First-principles data

As measured, O6Sb2Zn (P42/mnm) has a band gap of 3.31 eV (single crystal, 295 K, UV-vis absorption edge). When ordoñezite (O₆Sb₂Zn) (r2SCAN-optimized structure) is calculated with B3LYP, the calculated least direct gap is 3.00 eV. As measured, Cl2Sr (Fm-3m) has a band gap of 7.5 eV. When fluorite-type Cl₂Sr is calculated with r2SCAN0, the calculated least direct gap is 7.83 eV. We ran r2SCAN0 on MnAl2O4 spinel in Fd-3m and found that its calculated least direct gap is 5.95 eV. When NiCO3 in R-3c is calculated with PBE0, the calculated least direct gap is 6.21 eV. In experiments on La2O3 (C-form, Ia-3), the optical gap is 5.6 eV (film, onset of strong absorption, UV absorption edge). When hexagonal La2O3 in P-3m1 is calculated with HSE06+D3, the calculated least direct gap is 5.40 eV. When Bi₁₂GeO₂₀ in #197 is calculated with DFT (PBE), the calculated least direct gap is 2.80 eV. In experiments on MnO3Y (P63cm), the optical gap is 1.35 eV (powder, absorption edge). We ran r2SCANh on MnO₃Y in #185 (geometry optimized at the r²SCAN+U level) and found that its calculated least direct gap is 2.04 eV. We ran vdW-DF-cx on YNiSb in F-43m and found that its calculated least direct gap is 1.21 eV. As measured, Cs2Se8Sn3Zn (P212121) has a band gap of 2.12 eV (orthorhombic). When Cs₂Se₈Sn₃Zn in #19 (structure from r2SCAN with the rVV10 vdW correction) is calculated with B3LYP (remark: it relaxed far from the starting structure), the calculated least direct gap is 2.31 eV. We ran DFT-LDA on B₃Ca₄O₁₀Pr in #8 (remark: 4f levels left out) and found that its calculated least direct gap is 4.41 eV. Measurements on PbTe (Fm-3m) find a smallest direct gap of 0.32 eV (rocksalt, 300 K). We ran QSGW with the vertex on rock-salt PbTe in Fm-3m (on the r2SCAN+rVV10 structure) and found that its calculated least direct gap is 1.21 eV. We ran PBE+U on Fe₂MgO₄ in #74 and found that its calculated least direct gap is 1.74 eV.